First-principles data

| Formula | Space group | Case | measured | Functional | Remark | Result |
|---|---|---|---|---|---|---|
| BaPtZn3 | I4mm | - | - | PBEsol | - | atomic volume 20.6 Å3/atom |
| Al5Se8 | F-43m | (001) surface, 10.4 Å film | - | HISS | - | work function 6.12 eV |
| Ag8As (100) surface | I4/mmm | 4.3 Å slab | - | PBEsol | doubtful | DOS within ~0.2 eV of E_F 0.412 states/eV per atom |
| GaAlSeS | P3m1 | V_S⁰, relative to the pure elements, supercell of 36 atoms | - | MACE-MPA-0+D3(BJ) (machine-learned potential) | - | formation enthalpy 3.82 eV |
| RbNaTeBr6 | P312 | - | - | PET-OMat-S (machine-learned potential) | - | bulk elastic modulus 8 GPa |
| Nb3W4 | R-3m | - | - | PET-MAD-S 1.6 (machine-learned potential) | - | elastic stiffness coefficient c44 74.59 GPa; ν_VRH 0.315; longitudinal sound speed in the polycrystalline material 4.444 km/s; S-wave velocity of the polycrystalline material 2.311 km/s; θ_D^el 300.6 K |
| Mg4Pd2Sn5 | P2/m | Cd substituting for Sn (site 2 of 3), 1 in 15 | - | MS2 | - | DOS within ~0.4 eV of E_F 0.348 states/eV per atom |
| Y4P3Se | I4/mmm | Hf substituting for Y (next to 5 P and 1 Se), 1 in 16 | - | PBEsol | - | substitutional energy 1.25 eV |
| In2AsSb (100) surface | P4/nmm | 8.5 Å slab | - | r²SCAN | doubtful | work function 4.55 eV |
| Sc2V2GeSi | P4mm | - | - | r²SCAN | - | DOS within ~0.4 eV of E_F 0.619 states/eV per atom; spin polarisation of the electronic states near the Fermi level 12.59 %; maximum local spin moment 0.266 μ_B |
| HfZrS2Se2 | C2/m | - | - | HSE03 | - | calculated band gap 1.17 eV |
| Ga2Al3P5 | Cm | - | - | MACE-MPA-0 (machine-learned potential) | - | atomic volume 20.8 Å3/atom |
| Ag3Sn | P6_3/mmc | N_i⁰, simulation box of 24 atoms | - | MGGAC | - | DOS within ~0.4 eV of E_F 0.278 states/eV per atom |
| Ba5V5O14 | P-3m1 | C substituting for O (2-fold site), 1 in 14 | - | r2SCAN+D3(BJ)-ATM | - | net spin magnetization integrated over the cell 5 μ_B; maximum local spin moment 1.692 μ_B |
| MgPt5Zn4 | P4/mmm | - | - | WC | - | calculated band gap 0.00 eV |
| CsYCdBr6 (11-20) surface | P312 | 10.7 Å slab | - | HSE06 | - | calculated band gap 4.41 eV |
| hexagonal LiO | P63/mmc | As substituting for O, 2.78% As | undoped LiO (P63/mmc): optical gap = 3.0 eV (powder, 295 K, UV/Vis diffuse reflectance) | HSEsol | doubtful | calculated widest band gap in the vicinity of the Fermi level 1.261 eV |
| Pd8AuZn2 | C2/m | (100) surface, 13.1 Å film | - | r²SCAN | - | mean nearest-neighbour distance 2.613 angstrom; film thickness measured between the outermost atomic centers 12.01 angstrom; minimum atomic pair distance r_min 2.497 angstrom |
| Cu17In2 | R-3m | Pb_In, sublattice concentration 1/4 | - | PBEsol | - | unit cell dimension a 8.296 angstrom; unit-cell edge length c 12.33 angstrom; average bond length at the dopant site (19 nearest neighbors) 3.077 angstrom; ΔV_atom/V_atom 0.864 % |
| Cs2Rb2HgBi2 | R-3m | (11-20) surface, 12.7 Å film | - | HSE06 | - | CBM depth below vacuum 2.10 eV |
| CsAlCl4 | Pnma | S substituting for Cl (site 1 of 3), 1 in 32 | - | PET-OMat-S (machine-learned potential) | - | substitutional energy 2.89 eV |
| CoAgCu4 | P4mm | - | - | PBEsol | - | S-wave velocity of the polycrystalline material 2.436 km/s; θ_D^el 354.8 K |
| Ag4CuIn (110) surface | P4/mmm | 8.4 Å slab | - | r2SCAN+D3(BJ) | - | work function 4.32 eV |
| V6IrNi | Pm-3 | Cu substituting for Ir, 1 in 4 | - | r²SCAN | - | unit cell dimension a 4.691 angstrom; average bond length at the dopant site (12 nearest neighbors) 2.619 angstrom; ΔV_atom/V_atom -0.609 % |
| SnSi2Ge3 | C2/m | - | - | SevenNet-0 (machine-learned potential) | - | E_form 0.06 eV/atom |
| CaIrNiP2 | I-4m2 | (100) surface, 7.9 Å film | - | HSE06 | - | DOS within ~0.2 eV of E_F 0.315 states/eV per atom |
| RhPtNiGa | F-43m | - | - | PET-OMat-S (machine-learned potential) | - | bulk elastic modulus 196 GPa |
| Ga8P3As5 | Cm | neutral P-on-As antisite (site 2 of 5), 32-atom cell, from the pure elements | - | HSE06 | doubtful: it includes the strain energy of another functional's geometry | formation enthalpy -0.12 eV |
| Fr5AgSb2 | R-3m | Sn_Sb, sublattice concentration 1/8 | - | HSE06 | - | net spin magnetization integrated over the cell 1 μ_B; maximum local spin moment 0.245 μ_B |
| Ta4NbW | P4/mmm | - | - | PET-OMat-S (machine-learned potential) | - | atomic volume 17.9 Å3/atom |
| CdSnPAs | P1 | - | - | HSE06 | - | calculated widest band gap in the vicinity of the Fermi level 0.740 eV; calculated highest occupied to lowest unoccupied eigenvalue gap 0.740 eV |
| HfS | I4_1md | - | - | HSEsol | - | calculated band gap 0.30 eV |